{"compound": "Ag3Zn3Sn2", "space_group": "Pmm2", "system": "+1.12% shear strain between [010] and [001]", "method": "DFT-PBE", "remark": "doubtful", "mean density of states in a window of roughly ±0.2 eV centred on EF [states/eV per atom]": 0.334}
{"compound": "TaWO4", "space_group": "Cmmm", "method": "WC", "mean density of states in a window of roughly ±0.2 eV centred on EF [states/eV per atom]": 0.445}
{"compound": "cubic VPbS₃", "space_group": "Pm-3m", "method": "DFT-PBEsol", "ΔHf [eV per atom]": -0.50}
{"compound": "trigonal ordered Hg₀.₅Cd₀.₅Se", "space_group": "P3m1", "system": "at 3 GPa", "method": "PBEsol+D3(BJ)", "remark": "without LO-TO splitting", "top zone-centre optical mode [cm⁻¹]": 208}
{"compound": "tetragonal PbLi₂GeSe₄", "space_group": "I-4", "method": "RPBE", "calculated smallest valence-to-conduction band gap at the same k-point [eV]": 1.221}
{"compound": "tetragonal ZnSrH₄", "space_group": "P4/mmm", "method": "AM05", "ΔHf [eV per atom]": 0.02}
{"compound": "Hf2GeSiO8", "space_group": "Cmm2", "system": "+1.8% shear strain between [001] and [100]", "method": "DFT-r2SCAN", "average distance from each atom to its closest neighbor [Å]": 1.869, "minimum first-shell distance around O [Å]": 1.779, "first-shell O bond distance (max.) [Å]": 2.087}
{"compound": "trigonal magnesium tin nitride", "space_group": "P3m1", "system": "-3% biaxial strain in the (0001) plane", "method": "HSE03", "calculated smallest valence-to-conduction band gap at the same k-point [eV]": 0.639, "measured": "unstrained MgSnN2 (alloy, Fm-3m): band gap = 2.3 eV"}
{"compound": "InGaSb2", "space_group": "P3m1", "system": "-2% uniaxial strain along [1-100]", "method": "DFT-PBE", "unit-cell edge length a [Å]": 4.472, "cell parameter along the c axis [Å]": 7.501, "density [g/cm³]": 5.400, "average distance from each atom to its closest neighbor [Å]": 2.732, "minimum first-shell distance around In [Å]": 2.806, "first-shell In bond distance (max.) [Å]": 2.871}
{"compound": "In3Ga4Sb7", "space_group": "R3m", "method": "PET-OMAD-S (machine-learned potential)", "remark": "without LO-TO splitting", "top zone-centre optical mode [cm⁻¹]": 210}
{"compound": "KAg2PS4", "space_group": "I-42m", "method": "PET-OMat-S (machine-learned potential)", "ΔHf [eV per atom]": -0.49}
{"compound": "monoclinic Al₄Rh₃", "space_group": "Cm", "method": "DFT-PBEsol", "density [g/cm³]": 6.714, "average distance from each atom to its closest neighbor [Å]": 2.494, "unit-cell edge length a [Å]": 9.045, "length of lattice vector b [Å]": 2.862, "cell parameter along the c axis [Å]": 7.967, "conventional-cell β [deg]": 92.22}
{"compound": "Cd3Zn3TeS2Se3", "space_group": "P31m", "method": "DFT (LDA)", "V/N [Å³/atom]": 24.5}
{"compound": "orthorhombic ordered W₀.₂₅Mo₀.₇₅S₁.₅Te₀.₅", "space_group": "Imm2", "system": "+1.5% biaxial strain in the (010) plane", "method": "PET-OMAD-S+D3(BJ) (machine-learned potential)", "V/N [Å³/atom]": 18.6}
{"compound": "tetragonal AlScLa₂O₆", "space_group": "P4/mmm", "system": "at 6 GPa", "method": "DFT-r2SCAN", "hole effective mass mh* harmonically averaged over directions [m₀]": 0.754}
{"compound": "NaBiF4", "space_group": "R-3m", "method": "rev-vdW-DF2", "remark": "doubtful", "hole effective mass mh* harmonically averaged over directions [m₀]": 3.601}
{"compound": "orthorhombic niobium pentoxide", "space_group": "Pmmn", "system": "+1.5% biaxial strain in the (010) plane", "method": "DFT (LDA)", "calculated smallest valence-to-conduction band gap at the same k-point [eV]": 2.786, "measured": "unstrained Nb2O5 (orthorhombic T-phase, Pbam): band gap = 3.42 eV (powder, UV-vis spectroscopy)"}
{"compound": "trigonal AlAg₆Co₅", "space_group": "P3m1", "method": "PET-OMat-S (machine-learned potential)", "lowest zone-center optical phonon frequency (negative if imaginary) [cm⁻¹]": 19.72}
{"compound": "Cs2Pb2Br5I", "space_group": "Cmmm", "system": "+0.8% biaxial strain in the (010) plane", "method": "DFT-PBEsol", "calculated band gap [eV]": 1.48}
{"compound": "rhombohedral NiCoW₄", "space_group": "R-3m", "system": "at 3 GPa", "method": "DFT-PBEsol", "V/N [Å³/atom]": 15.3}
{"compound": "monoclinic ordered Sc₀.₇₅In₀.₂₅N", "space_group": "C2/m", "system": "at 4.5 GPa", "method": "DFT-PBE", "unit-cell edge length a [Å]": 10.60, "length of lattice vector b [Å]": 3.215, "cell parameter along the c axis [Å]": 5.549, "density [g/cm³]": 5.449, "average distance from each atom to its closest neighbor [Å]": 2.228, "minimum first-shell distance around Sc [Å]": 2.207}
{"compound": "antifluorite K2ReBr6", "space_group": "Fm-3m", "system": "+2.4% biaxial strain in the (001) plane, other dimensions held", "method": "DFT-PBEsol", "remark": "not the ground state", "magnetic moment [Bohr magnetons per atom]": 0.33}
{"compound": "monoclinic Zn₂ScKF₈", "space_group": "Cm", "method": "PET-MAD-S 1.6 (machine-learned potential)", "V/N [Å³/atom]": 13.3}
{"compound": "tetragonal silver copper sulfide", "space_group": "P4/nmm", "method": "DFT (LDA)", "remark": "doubtful", "mean density of states in a window of roughly ±0.2 eV centred on EF [states/eV per atom]": 0.085}
{"compound": "rhombohedral PbSi₅N₈", "space_group": "R-3m", "system": "+1.5% biaxial strain in the (0001) plane", "method": "DFT-r2SCAN", "remark": "without LO-TO splitting", "top zone-centre optical mode [cm⁻¹]": 868}
{"compound": "rhombohedral MnMgO₂", "space_group": "R-3m", "method": "WC", "remark": "not the ground state", "maximum site-projected spin moment [μB]": 4.434}
{"compound": "monoclinic HfZrSiO₆", "space_group": "P2", "method": "DFT (LDA)", "remark": "doubtful", "hole effective mass mh* harmonically averaged over directions [m₀]": 2.314}
{"compound": "tetragonal MoTiN", "space_group": "I-4m2", "method": "DFT-r2SCAN", "density [g/cm³]": 7.322, "average distance from each atom to its closest neighbor [Å]": 2.092, "unit-cell edge length a [Å]": 4.246, "cell parameter along the c axis [Å]": 7.942, "⟨dNN⟩ (Ti site, 3-fold coordination) [Å]": 2.114}
{"compound": "tetragonal AuNi", "space_group": "P4/mmm", "system": "spins alternating (110) planes", "method": "DFT-PBE", "magnetic moment [Bohr magnetons per atom]": 0.00}
{"compound": "wurtzite beryllium telluride", "space_group": "P6₃mc", "system": "-3.6% biaxial strain in the (0001) plane, other dimensions held", "method": "HSE06@PBE", "calculated smallest valence-to-conduction band gap at the same k-point [eV]": 3.740, "measured": "unstrained BeTe (F-43m): smallest direct gap = 4.2 eV"}
{"compound": "Al3Ta3N8", "space_group": "Pm", "method": "PET-OMat-S+D3(BJ) (machine-learned potential)", "lowest zone-center optical phonon frequency (negative if imaginary) [cm⁻¹]": 37.93}
{"compound": "rhombohedral Ti₂CN", "space_group": "R-3m", "method": "DFT-PBE", "calculated band gap [eV]": 0.00}